Simulation summary

- ReMo2NbS8, sheet, strained +3% along both in-plane axes: hybrid DFT (HSE06) calculated min. direct gap 1.462 eV
- rutile HfO2, biaxially strained by +3.6% in the (001) plane: GW (G0W0@PBE) calculated min. direct gap 5.346 eV [measured: unstrained HfO2 (phase not stated): smallest direct gap 5.9 eV]
- ordered W0.75Mo0.25Se2 [Pmm2, #25]: rev-vdW-DF2 calculated min. direct gap 1.123 eV
- RbAlO2 [Fd-3m]: DFT-LDA calculated min. direct gap 3.148 eV
- ordered Ge0.5Si0.5O2 [F-43m, #216], at 5 GPa: B3LYP calculated min. direct gap 6.629 eV
- MoWSe3Te [P3m1, #156], -4.5% [1-100] uniaxial strain: HSE06@PBE calculated min. direct gap 1.462 eV
- CdMg2ZnO4 [Amm2]: HSE06@PBE calculated min. direct gap 3.029 eV
- ordered ZnSe0.2Te0.8 [I-4, #82]: GLLB-SC calculated min. direct gap 2.074 eV
- Sc2Ge2Te5 [P-3m1, #164], (0001) biaxial strain, ε_∥ = +1.6%, ε_⊥ = 0: rev-vdW-DF2 calculated min. direct gap 0.808 eV
- wurtzite GaP, +0.5% [11-20] uniaxial strain: HSE06@PBE calculated min. direct gap 2.106 eV [measured: GaP (P63mc): band gap 2.19 eV (nanostructure, film, 10 K, photoluminescence excitation)]
- NbTaO5 [Pm, #6], -1% [001] uniaxial strain: DFT (r2SCAN) calculated min. direct gap 3.195 eV
- WSSe, sheet: DFT (PBE) calculated min. direct gap 1.699 eV
- CuBiCl4 [Cmmm]: hybrid DFT (HSE06) calculated min. direct gap 2.188 eV
- Cd4SSe2Te [Pm, #6], biaxially strained by -2% in the (001) plane: HSE06@PBE calculated min. direct gap 0.960 eV
- ScBN2 [P3m1, #156]: hybrid DFT (HSE06) calculated min. direct gap 3.183 eV
- ZnGaInO4 [R3m, #160]: DFT (PBEsol) calculated min. direct gap 1.149 eV [measured: ZnGaInO4 (R-3m): band gap 3.27 eV (powder, optical gap)]
- LaH2F [P6/mmm], +1% uniaxial strain along [11-20]: HSE06@PBE calculated min. direct gap 3.228 eV
- ordered Sc0.5Ga0.5N [P-3m1, #164], in the ScInN2 lattice: DFT (PBE) calculated min. direct gap 0.887 eV
- Mg6S4SeTe [P3m1]: PBEsol+D3(BJ) calculated min. direct gap 1.113 eV
- GaIn2N3 [Imm2, #44]: hybrid DFT (HSE06) calculated min. direct gap 1.077 eV
- ordered Ga0.8Al0.2As [Cm, #8], +1% [010] uniaxial strain: PBE0@PBE calculated min. direct gap 1.584 eV [measured: Ga0.8Al0.2As (alloy, F-43m): band gap 1.7 eV (film, host layers of quantum well solar cell)]
- Ta2LuLaO8 [C2, #5], biaxially strained by +2% in the (001) plane: HSE06@PBE calculated min. direct gap 6.022 eV
- Ba2BiTaO6 [I4/m], +2.4% uniaxial strain along [001]: HSE06@PBE calculated min. direct gap 3.815 eV [measured: Ba2BiTaO6 (R-3): band gap 3.2 eV (film, 40 nm, optical absorption)]
- GaBP2 [R3m, #160], biaxially strained by -1% in the (0001) plane: HSE06@PBE calculated min. direct gap 2.102 eV
- Al2GaP2Sb [Imm2, #44], in the GaAl2P2As lattice: HSE06@PBE calculated min. direct gap 1.472 eV
- Mg2SnSiN4 [I-4], -2% biaxial strain in the (001) plane: HSE06@PBE calculated min. direct gap 3.708 eV
- GaAlN2 [R3m], +3% biaxial strain in the (0001) plane, other dimensions held: HSE06@PBE calculated min. direct gap 3.325 eV
- rock-salt MgO, biaxially strained by -1.5% in the (111) plane: DFT (r2SCAN) calculated min. direct gap 5.891 eV [measured: unstrained MgO (rock salt, Fm-3m): band gap 7.7 eV]
- Ti3SiO8 [C2/m, #12]: hybrid DFT (HSE06) calculated min. direct gap 2.996 eV
- GaAgO2 [P63/mmc], on the lattice of ScAgO2: DFT (PBEsol) calculated min. direct gap 1.399 eV [measured: unstrained GaAgO2 (β, cristobalite structure, Pna21): band gap 2.18 eV]
- ordered Ge0.25Si0.75 [P-4m2, #115], biaxially strained by -4.5% in the (001) plane: hybrid DFT (HSE06) calculated min. direct gap 1.440 eV
- TiRuO3 [Cc]: revTPSS calculated min. direct gap 0.934 eV